Q: What does r²SCAN give for rhombohedral Rb2KScF6 [R3]?
A: The computed band gap Eg is 7.23 eV.

In experiments on Zn3In2S6 (P3m1), the band gap is 2.8 eV (optical absorption).
Task: estimate the HSE result for trigonal Zn3In2S6 [P3m1].
Answer: computed band gap Eg 0.74 eV

Measurements on Cu3ScS3 (trigonal, P-3) find a band gap of 1.86 eV (thermal gap from conductivity).
Task: estimate the HSE result for Cu3ScS3 [C2/m].
Answer: computed band gap Eg 1.44 eV

Q: What does GGA-PBE give for tetragonal Ni8Bi8SI [P4]?
A: The computed band gap Eg is 0.00 eV.